Experiment gives Bi2Se2Te (skippenite, R-3m) a density of 7.94 g/cm³ (calculated from X-ray cell). Within r2SCAN+rVV10, rhombohedral Bi$_2$Se$_2$Te [No. 160] is found to have a shear modulus of 19.7 GPa, a Young's modulus of 49.2 GPa, a Poisson's ratio of 0.25, a ρ$_{calc}$ of 7.55 g cm⁻³, a B of 29.4 GPa and an A$_U$ of 1.6.
trigonal In$_2$PdPt$_3$Y$_2$ [No. 156] was studied in r²SCAN, where its shear modulus equals 39.3 GPa, its Young's modulus equals 107 GPa, its Poisson's ratio equals 0.36, its ρ$_{calc}$ equals 11.3 g cm⁻³, its B equals 127 GPa and its A$_U$ equals 0.12.
Ir2SnSb [Pmc21] was studied in r²SCAN, where its shear modulus equals 63.2 GPa, its Young's modulus equals 166 GPa, its Poisson's ratio equals 0.31, its ρ$_{calc}$ equals 13.6 g cm⁻³, its B equals 134 GPa and its A$_U$ equals 1.0.
Within r2SCAN+rVV10, rhombohedral BaHf$_4$S$_8$ [No. 166] is found to have a shear modulus of 28.7 GPa, a Young's modulus of 71.1 GPa, a Poisson's ratio of 0.24, a ρ$_{calc}$ of 5.44 g cm⁻³, a B of 41.3 GPa and an A$_U$ of 1.9.
Within r²SCAN, orthorhombic GaLa$_2$O$_7$Sb [No. 74] is found to have a shear modulus of 79.9 GPa, a Young's modulus of 208 GPa, a Poisson's ratio of 0.30, a ρ$_{calc}$ of 6.59 g cm⁻³, a B of 172 GPa and an A$_U$ of 0.05.
CrMn6SnN2 [P4/mmm] was studied in r²SCAN, where its shear modulus equals 65.4 GPa, its Young's modulus equals 163 GPa, its Poisson's ratio equals 0.24, its ρ$_{calc}$ equals 6.66 g cm⁻³, its B equals 105 GPa and its A$_U$ equals 0.08.
Within r²SCAN, cubic AgInY$_2$ [No. 225] is found to have a shear modulus of 33.0 GPa, a Young's modulus of 85.2 GPa, a Poisson's ratio of 0.29, a ρ$_{calc}$ of 6.54 g cm⁻³, a B of 68.1 GPa and an A$_U$ of 0.30.
Within r²SCAN, Cr5Te6Se2 [C2/m] is found to have a shear modulus of 24.3 GPa, a Young's modulus of 61.4 GPa, a Poisson's ratio of 0.26, a ρ$_{calc}$ of 6.07 g cm⁻³, a B of 41.9 GPa and an A$_U$ of 0.42.
Within r²SCAN, orthorhombic AgAuBa$_2$ [No. 26] is found to have a shear modulus of 13.0 GPa, a Young's modulus of 33.9 GPa, a Poisson's ratio of 0.30, a ρ$_{calc}$ of 6.93 g cm⁻³, a B of 28.8 GPa and an A$_U$ of 0.18.
Ca2MnGaO5 [Pnma] was studied in r2SCAN+U, where its shear modulus equals 55.3 GPa, its Young's modulus equals 146 GPa, its Poisson's ratio equals 0.32, its ρ$_{calc}$ equals 4.28 g cm⁻³, its B equals 137 GPa and its A$_U$ equals 0.70.
Within r²SCAN, Sc4Mg3Ag [P4/mmm] is found to have a shear modulus of 31.0 GPa, a Young's modulus of 78.9 GPa, a Poisson's ratio of 0.27, a ρ$_{calc}$ of 3.35 g cm⁻³, a B of 57.7 GPa and an A$_U$ of 2.9.
Within r²SCAN, tetragonal Ga$_3$Ir$_4$MgY$_2$ [No. 115] is found to have a shear modulus of 26.2 GPa, a Young's modulus of 74.0 GPa, a Poisson's ratio of 0.41, a ρ$_{calc}$ of 10.8 g cm⁻³, a B of 137 GPa and an A$_U$ of 1.2.
Ba4PdPt [C2/m] was studied in r2SCAN+rVV10, where its shear modulus equals 5.9 GPa, its Young's modulus equals 15.5 GPa, its Poisson's ratio equals 0.32, its ρ$_{calc}$ equals 5.25 g cm⁻³, its B equals 14.1 GPa and its A$_U$ equals 4.1.
Within r²SCAN, tetragonal CaCo$_2$GeP [No. 107] is found to have a shear modulus of 75.3 GPa, a Young's modulus of 181 GPa, a Poisson's ratio of 0.20, a ρ$_{calc}$ of 5.79 g cm⁻³, a B of 98.4 GPa and an A$_U$ of 0.41.
When TeY (Fm-3m) is measured, the bulk modulus is 67 GPa (powder, high-pressure energy-dispersive XRD). rock salt TeY [No. 225] was studied in r2SCAN+rVV10, where its shear modulus equals 25.9 GPa, its Young's modulus equals 69.0 GPa, its Poisson's ratio equals 0.33, its ρ$_{calc}$ equals 6.22 g cm⁻³, its B equals 69.0 GPa and its A$_U$ equals 7.9.
tetragonal Ir$_6$NbZr [No. 123] was studied in r²SCAN, where its shear modulus equals 193 GPa, its Young's modulus equals 481 GPa, its Poisson's ratio equals 0.24, its ρ$_{calc}$ equals 18.3 g cm⁻³, its B equals 312 GPa and its A$_U$ equals 0.34.
Within r²SCAN, rhombohedral Cr$_3$Cu$_2$HfSe$_8$ [No. 166] is found to have a shear modulus of 29.9 GPa, a Young's modulus of 79.6 GPa, a Poisson's ratio of 0.33, a ρ$_{calc}$ of 6.22 g cm⁻³, a B of 78.1 GPa and an A$_U$ of 0.03.
CsCrBr3 [C2/c] was studied in r2SCAN+U+rVV10, where its shear modulus equals 8.1 GPa, its Young's modulus equals 21.0 GPa, its Poisson's ratio equals 0.30, its ρ$_{calc}$ equals 4.47 g cm⁻³, its B equals 17.6 GPa and its A$_U$ equals 2.1.
Within r²SCAN, monoclinic CrNb$_2$Te$_4$ [No. 12] is found to have a shear modulus of 35.3 GPa, a Young's modulus of 89.3 GPa, a Poisson's ratio of 0.27, a ρ$_{calc}$ of 7.26 g cm⁻³, a B of 63.2 GPa and an A$_U$ of 0.65.
Within r2SCAN+rVV10, RbTbCdTe3 [Cmcm] is found to have a shear modulus of 13.5 GPa, a Young's modulus of 33.9 GPa, a Poisson's ratio of 0.25, a ρ$_{calc}$ of 5.82 g cm⁻³, a B of 21.1 GPa and an A$_U$ of 2.1.
Within r²SCAN, orthorhombic Au$_3$CaLa [No. 63] is found to have a shear modulus of 13.2 GPa, a Young's modulus of 37.3 GPa, a Poisson's ratio of 0.41, a ρ$_{calc}$ of 10.3 g cm⁻³, a B of 62.6 GPa and an A$_U$ of 3.1.
monoclinic Ga$_2$PdSr$_2$ [No. 12] was studied in r²SCAN, where its shear modulus equals 13.0 GPa, its Young's modulus equals 35.4 GPa, its Poisson's ratio equals 0.36, its ρ$_{calc}$ equals 5.33 g cm⁻³, its B equals 42.1 GPa and its A$_U$ equals 3.1.
When BrLi (Fm-3m) is measured, the density is 3464 kg/m³ (298 K) and the bulk modulus is 26.3 GPa (4.2 K). When BrLi (NaCl structure, Fm-3m) is measured, the Young's modulus is 37.67 GPa (polycrystal, 298 K, Voigt-Reuss-Hill average of single-crystal constants, from single-crystal elastic constants). When BrLi (rock salt, Fm-3m) is measured, the shear modulus is 14.7 GPa (300 K, Hill average of single-crystal elastic constants, ultrasonic pulse) and the Poisson's ratio is 0.259 (300 K, Hill average of single-crystal elastic constants, ultrasonic pulse). Within r²SCAN, wurtzite BrLi [No. 186] is found to have a shear modulus of 7.2 GPa, a Young's modulus of 19.5 GPa, a Poisson's ratio of 0.35, a ρ$_{calc}$ of 2.88 g cm⁻³, a B of 21.0 GPa and an A$_U$ of 0.03.
Within r²SCAN, rhombohedral CFLa$_2$ [No. 166] is found to have a shear modulus of 43.1 GPa, a Young's modulus of 110 GPa, a Poisson's ratio of 0.27, a ρ$_{calc}$ of 6.54 g cm⁻³, a B of 78.2 GPa and an A$_U$ of 0.78.